Simulation summary

We ran LDA on (Be, O)-codoped Al$_{0.67}$Sc$_{0.33}$N in the layered hexagonal structure (buckling fixed at zero, 8.33% cation and 8.33% anion substitution, respectively) (zero stress, one Al$_{28}$Sc$_{16}$Be$_{4}$N$_{44}$O$_{4}$ special quasirandom structure (SQS)) (remark: not checked against measurements) and found that its lattice parameter a is 3.363 angstrom and its lattice constant c is 4.270 angstrom.
We ran PBEsol on zinc blende Ga0.75Sc0.25N with Al on 16.7% of the cation sites (stress-free, one quasi-random Ga28Sc12Al8N48 cell) and found that its lattice parameter a is 4.565 angstrom.
When wurtzite GaN alloyed with B at 25% of the cation sites (zero stress, one Ga$_{36}$B$_{12}$N$_{48}$ special quasirandom structure (SQS)) is calculated with r2SCAN+rVV10 (remark: not checked against measurements), the lattice parameter a is 3.019 angstrom and the lattice constant c is 4.964 angstrom.
We ran PBEsol on hafnium-doped zinc blende Al$_{0.75}$Sc$_{0.25}$N, 12.5% of cation sites, with vacancy compensation on 4.17% of cation sites (zero stress, one Al$_{28}$Sc$_{12}$Hf$_{6}$N$_{48}$ special quasirandom structure (SQS)) (remark: not checked against measurements) and found that its lattice parameter a is 4.579 angstrom.
We ran PBEsol on wurtzite AlN with 25% Ca and 25% Si on the cation sublattice (zero stress, one Al$_{24}$Ca$_{12}$Si$_{12}$N$_{48}$ special quasirandom structure (SQS)) (remark: not checked against measurements) and found that its lattice parameter a is 3.244 angstrom and its lattice constant c is 5.073 angstrom.
When wurtzite GaN with 4.17% Zn and 4.17% Hf on the cation sublattice (zero stress, one Ga$_{44}$Zn$_{2}$Hf$_{2}$N$_{48}$ special quasirandom structure (SQS)) is calculated with r2SCAN (remark: not checked against measurements), the lattice parameter a is 3.204 angstrom and the lattice constant c is 5.199 angstrom.
When wurtzite Al$_{0.67}$Sc$_{0.33}$N alloyed with B at 2.08% of the cation sites (zero stress, one Al$_{31}$Sc$_{16}$BN$_{48}$ special quasirandom structure (SQS)) is calculated with PBEsol (remark: not checked against measurements), the lattice parameter a is 3.269 angstrom and the lattice constant c is 4.936 angstrom.
When layered hexagonal (held flat) AlN with In on 33.3% of the cation sites (clamped to the wurtzite phase's (0001) plane at -2% biaxial strain, one quasi-random Al32In16N48 cell) is calculated with LDA (remark: not checked against measurements), the lattice parameter a is 3.155 angstrom and the lattice constant c is 5.284 angstrom.
We ran PBEsol on wurtzite Al$_{0.75}$Sc$_{0.25}$N with 8.33% Zn and 8.33% Ti on the cation sublattice (zero stress, one Al$_{28}$Sc$_{12}$Ti$_{4}$Zn$_{4}$N$_{48}$ special quasirandom structure (SQS)) (remark: not checked against measurements) and found that its lattice parameter a is 3.261 angstrom and its lattice constant c is 4.985 angstrom.
When fcc Ca [Fm-3m] is calculated with PBEsol, the lattice parameter a is 5.455 angstrom. Experiment gives Ca (Fm-3m) a = 5.565 Å (fcc).
We ran r2SCAN on Al,F-codoped polar orthorhombic Hf$_{0.5}$Zr$_{0.5}$O$_{2}$ (Pca2₁) with Al on 3.12% of cation sites and F on 1.56% of anion sites (zero stress, one Zr$_{16}$Hf$_{15}$AlO$_{63}$F special quasirandom structure (SQS)) (remark: not checked against measurements) and found that its lattice parameter a is 5.273 angstrom, its cell parameter b is 5.040 angstrom and its lattice constant c is 5.076 angstrom.
When Hf$_{3}$Cu$_{4}$Si$_{2}$ [P$\bar{6}$2m, hexagonal] is calculated with r2SCAN, the lattice parameter a is 6.263 angstrom and the lattice parameter c is 3.959 angstrom.
When Si-substituted Pca2₁ HfO$_{2}$, 6.25% of cation sites ((111) film, ε$_{xx}$ = ε$_{yy}$ = +1%, single SQS cell (Hf$_{30}$Si$_{2}$O$_{64}$)) is calculated with r2SCAN (remark: not checked against measurements), the lattice parameter a is 5.331 angstrom, the cell parameter b is 5.014 angstrom and the lattice constant c is 5.036 angstrom.
We ran r2SCAN on Hf$_{0.5}$Zr$_{0.5}$O$_{2}$ in the polar orthorhombic Pca2_1 structure with Al replacing 6.25% of the cations and O vacancies on 1.56% (compensating) and 3.12% (uncompensated) of the O sites (zero stress, one Hf$_{15}$Zr$_{15}$Al$_{2}$O$_{61}$ special quasirandom structure (SQS)) (remark: not checked against measurements) and found that its lattice parameter a is 5.235 angstrom, its cell parameter b is 5.021 angstrom and its lattice constant c is 5.049 angstrom.
We ran r2SCAN+rVV10 on layered hexagonal AlN (layers constrained to be planar) with 25% of the cations replaced by Sc atoms that fill adjacent basal planes one after another (relaxed lattice, Al$_{36}$Sc$_{12}$N$_{48}$ simulation cell) and found that its lattice parameter a is 3.431 angstrom and its lattice constant c is 4.187 angstrom.
We ran PBEsol on ZrO$_{2}$:Er (Pca2₁, 6.25% cation-site substitution, 1.56% of O sites vacant for charge balance) ((001) film, ε$_{xx}$ = ε$_{yy}$ = 0%, single SQS cell (Zr$_{30}$Er$_{2}$O$_{63}$)) (remark: not checked against measurements) and found that its lattice parameter a is 5.265 angstrom, its cell parameter b is 5.064 angstrom and its lattice constant c is 5.098 angstrom.
We ran r2SCAN on rock-salt AlN doped with 8.33 at.% Gd (cation basis) (zero stress, one Al$_{44}$Gd$_{4}$N$_{48}$ special quasirandom structure (SQS)) (remark: not checked against measurements) and found that its lattice parameter a is 4.154 angstrom.
When Sr-deficient perovskite SrHfO$_{3}$ with 1 Sr-site vacancy and 2 Sr-site Y per 8 f.u. (most stable of the arrangements considered, mechanically free, symmetry Pm, pseudocubic a, b, c from shortest to longest) is calculated with LDA (remark: not checked against measurements), the lattice parameter a is 3.978 angstrom, the unit-cell edge length b is 4.004 angstrom, the lattice parameter c is 4.015 angstrom, the unit-cell volume per formula unit (V/Z) is 63.94 Å^3, the mean bridging-anion bond angle between neighbouring octahedra is 151.6 deg and the max(abs(α − 90°), abs(β − 90°), abs(γ − 90°)) is 1.1 deg.
We ran r2SCAN on LaPdSn [P-62m] and found that its lattice parameter a is 7.699 angstrom and its lattice parameter c is 4.216 angstrom.
When rutile TiO$_{2}$ codoped with 1 Mg_Ti and 1 W_Ti per 8 f.u. (lowest-energy configuration found, relaxed to zero stress, space group P1, parent rutile axes with a ≤ b) is calculated with PBEsol (remark: not checked against measurements), the lattice parameter a is 4.623 angstrom, the unit-cell edge length b is 4.623 angstrom, the lattice parameter c is 2.966 angstrom, the unit-cell volume per formula unit (V/Z) is 31.70 Å^3 and the max(abs(α − 90°), abs(β − 90°), abs(γ − 90°)) is 0.2 deg.
When HgTl [Pm-3m] is calculated with RPBE, the lattice parameter a is 4.021 angstrom. As measured, it has a = 3.715 Å (diffraction).
We ran PBEsol on zincblende AlN with 50% Cr cation substitution (zero stress, one Al$_{24}$Cr$_{24}$N$_{48}$ special quasirandom structure (SQS)) (remark: not checked against measurements; an electronic state is unsure) and found that its lattice parameter a is 4.380 angstrom.
We ran PBEsol on rock-salt ZnO doped with 16.7 at.% Sr (cation basis) (zero stress, one Zn$_{40}$Sr$_{8}$O$_{48}$ special quasirandom structure (SQS)) (remark: not checked against measurements) and found that its lattice parameter a is 4.482 angstrom.
We ran LDA on zirconium-alloyed rutile TiO$_{2}$ containing 1 Zr in place of Ti per 8 formula units (commensurately strained (101) thin film on SnO$_{2}$, film space group P1, in the ideal rutile frame) (remark: not checked against measurements; for one orientation of the dopants) and found that its lattice parameter a is 4.721 angstrom, its unit-cell edge length b is 4.725 angstrom, its lattice parameter c is 2.940 angstrom, its unit-cell volume per formula unit (V/Z) is 32.73 Å^3 and its max(abs(α − 90°), abs(β − 90°), abs(γ − 90°)) is 3.3 deg.
When layered hexagonal Al$_{0.83}$Sc$_{0.17}$N alloyed with Gd (4.17% of the cation sublattice), flat layers imposed (zero stress, one Al$_{38}$Sc$_{8}$Gd$_{2}$N$_{48}$ special quasirandom structure (SQS)) is calculated with r2SCAN (remark: not checked against measurements), the lattice parameter a is 3.392 angstrom and the lattice constant c is 4.297 angstrom.
When Hf$_{0.5}$Zr$_{0.5}$O$_{2}$:Sr (Pca2₁, 6.25% cation-site substitution, 3.12% of O sites vacant for charge balance) ((111) film, ε$_{xx}$ = ε$_{yy}$ = +2%, single SQS cell (Hf$_{15}$Zr$_{15}$Sr$_{2}$O$_{62}$)) is calculated with r2SCAN (remark: not checked against measurements; the polar phase is strongly distorted), the lattice parameter a is 5.283 angstrom, the cell parameter b is 5.106 angstrom and the lattice constant c is 5.167 angstrom.
We ran r2SCAN on wurtzite GaN with Sc on 50% of the cation sites ((0001) film at +3% biaxial strain, one quasi-random Ga24Sc24N48 cell) (remark: not checked against measurements) and found that its lattice parameter a is 3.485 angstrom and its lattice constant c is 4.860 angstrom.
When ScNi$_{4}$Sn [F$\bar{4}$3m, cubic] is calculated with r2SCAN, the lattice parameter a is 6.838 angstrom. Experimentally, it has a = 6.897 Å (diffraction).
We ran PBEsol on wurtzite AlN with 25% Mg and 12.5% Ta on the cation sublattice ((0001) film, ε$_{xx}$ = ε$_{yy}$ = -2%, single SQS cell (Al$_{30}$Mg$_{12}$Ta$_{6}$N$_{48}$)) (remark: not checked against measurements) and found that its lattice parameter a is 3.162 angstrom and its lattice constant c is 5.149 angstrom.
When (Y, Ta) co-doped SrHfO$_{3}$ perovskite (1 Y and 1 Ta on Hf sites per 8 f.u.) (lowest-energy config. found, stress = 0, SG P$\bar{1}$, pseudocubic a ≤ b ≤ c) is calculated with LDA (remark: not checked against measurements), the lattice parameter a is 4.039 angstrom, the unit-cell edge length b is 4.048 angstrom, the lattice parameter c is 4.054 angstrom, the unit-cell volume per formula unit (V/Z) is 66.26 Å^3, the mean bridging-anion bond angle between neighbouring octahedra is 154.7 deg and the max(abs(α − 90°), abs(β − 90°), abs(γ − 90°)) is 0.6 deg.
We ran PBEsol on magnesium-substituted bulk Al$_{0.75}$Sc$_{0.25}$N in the graphite-like hexagonal phase (sheets held planar, 18.8% of cations substituted, compensated by removing 6.25% of the nitrogen) (zero stress, one Al$_{27}$Sc$_{12}$Mg$_{9}$N$_{45}$ special quasirandom structure (SQS)) (remark: not checked against measurements) and found that its lattice parameter a is 3.457 angstrom and its lattice constant c is 4.287 angstrom.
When layered hexagonal GaN alloyed with La (8.33% of the cation sublattice), flat layers imposed (epitaxially strained to the (0001) plane of the wurtzite phase at -1% biaxial strain, single Ga$_{44}$La$_{4}$N$_{48}$ SQS) is calculated with r2SCAN+rVV10 (remark: not checked against measurements), the lattice parameter a is 3.216 angstrom and the lattice constant c is 5.583 angstrom.